corundum-type V2O3 in R-3c, +1% biaxial strain in the (11-20) plane | DFT-r2SCAN | DOS near EF (about ±0.2 eV) 0.477 states/eV per atom | spin polarization ratio near the Fermi energy 100 % | maximum atom-resolved spin moment 1.904 μ_B | E(ε) − E(0) 1.050 meV per atom | half-trace of the in-plane stress tensor (compression negative) 2.235 GPa; vs experimental value: unstrained V2O3 (R-3c): ordered moment = 1.2 μB (for V)
NbCo3Si4 in R3 | DFT-PBEsol | formation enthalpy -0.46 eV/atom
Mg2Pt2ZnIn in P-4m2, #115, under 4 GPa pressure | DFT-PBEsol | DOS near EF (about ±0.2 eV) 0.407 states/eV per atom
Mg2ZnHgTe4 in Pmm2, #25 | PET-MAD-S 1.6 (machine-learned potential) | atomic volume 32.7 A^3/atom
MnPtCu2 in P4/mmm, #123, under 7.5 GPa pressure | SevenNet-0 (machine-learned potential) | atomic volume 12.5 A^3/atom
HfZr5C6 in C2/m, #12, +2.25% (100) biaxial strain, out-of-plane dimension fixed | DFT-r2SCAN | calculated bandgap energy 0.00 eV
GeAsSe in Pnna, #52, biaxial ε∥ = +0.75%, (001) plane | PET-MAD-S 1.6+D3(BJ) (machine-learned potential) | atomic volume 25.9 A^3/atom; vs experimental value: unstrained GeAsSe (Pnna): volume = 24.94 Å³/atom (diffraction)
BaCoO2 in Cmme, #67, biaxial ε∥ = -0.75%, (010) plane | SevenNet-0 (machine-learned potential) | E(ε) − E(0) 0.993 meV per atom | half-trace of the in-plane stress tensor (compression negative) -1.361 GPa
InAl2As3 in Cm, Imm2 order | mBJ | optical transition energy (median) 4.673 eV
UAuGa in P6_3/mmc, #194 | SevenNet-0 (machine-learned potential) (remark: without LO-TO splitting) | ω_max(Γ) 144 cm-1
rutile TiO2 in P4_2/mnm, #136 | MACE-MPA-0 (machine-learned potential) | single-crystal elastic constant C44 109.0 GPa | isotropic Poisson ratio (VRH) 0.278; vs experimental value: C44 = 124.43 GPa (rutile, single crystal, 298 K), Poisson's ratio = 0.28 (rutile)
AgNi2VS4 in P-42m, #111, biaxial ε∥ = +2%, (001) plane | MACE-MPA-0 (machine-learned potential) | atomic volume 21.6 A^3/atom
ZnO in P3m1, #156, -2.4% uniaxial deformation along [11-20] | DFT-PBEsol | atomic volume 11.8 A^3/atom; vs experimental value: unstrained ZnO (P63mc): volume = 11.90 Å³/atom (298 K, diffraction)
Sr2Ag4Si3 in I-4m2 | PET-OMat-S (machine-learned potential) | single-crystal elastic constant C44 24.67 GPa | isotropic Poisson ratio (VRH) 0.311 | longitudinal sound velocity vl (polycrystalline) 4.056 km/s | aggregate shear-wave velocity VS 2.125 km/s | elastic-constant Debye temperature TD 250.2 K
Hf3TiBi2As2 in P3m1, #156 | optB88-vdW | atomic volume 22.3 A^3/atom
CO2 in R-3c, #167, under 1 GPa pressure | DSH | calculated bandgap energy 12.06 eV
AuCu3-type LaPd3 | DFT-PBEsol (remark: doubtful: differences from other cells or methods may come from unequal k-meshes, smearings or other settings) | arithmetic mean of the Voigt and Reuss shear moduli 54.36 GPa | polycrystalline Young's modulus (Hill) 143.2 GPa | single-crystal elastic constant C11 195.6 GPa | single-crystal elastic constant C12 98.39 GPa | single-crystal elastic constant C44 58.56 GPa
PdAg2Se in Cmcm, #63, biaxial ε∥ = -2.25%, (001) plane | DFT-r2SCAN | DOS near EF (about ±0.2 eV) 0.118 states/eV per atom | E(ε) − E(0) 6.456 meV per atom | half-trace of the in-plane stress tensor (compression negative) -2.465 GPa
Al5B2P2As5 in R3m, #160, biaxial ε∥ = +2%, (0001) plane | DFT-HSE06 | calculated lowest direct bandgap 1.009 eV
Ba3Ta2O3S4 in P63 | DFT-r2SCAN | DOS near EF (about ±0.4 eV) 0.284 states/eV per atom
Ba2TlO3F in P4/nmm | SevenNet-l3i5 (machine-learned potential) | frequency of the lowest Γ-point optical mode (negative values denote imaginary frequencies) -42.96 cm-1
AgPtAu6 in I4/mmm | r2SCAN+rVV10 | DOS near EF (about ±0.2 eV) 0.306 states/eV per atom
LuSnO in P4/nmm, #129 | DFT-r2SCAN | bulk modulus B0 83 GPa
InPbGaF6 in P312, #149 | SCAN+rVV10 | optical transition energy (median) 7.318 eV